DFT results

1. ZrTiPt2Si2 (Pmc21, #26), Ni_Pt defect (next to 2 Pt, 4 Si, 4 Ti and 2 Zr), substituted fraction x = 1/8: MACE-MPA-0 (machine-learned potential) energy of substitution 0.68 eV
2. KTaN2 (I-42d, #122), (110)-oriented surface, d_slab = 8.2 Å: hybrid DFT (HSE06) calculated band-gap energy 1.82 eV; vs measured: bulk KTaN2 (Pbca): band gap 2.5 eV (powder, diffuse reflectance)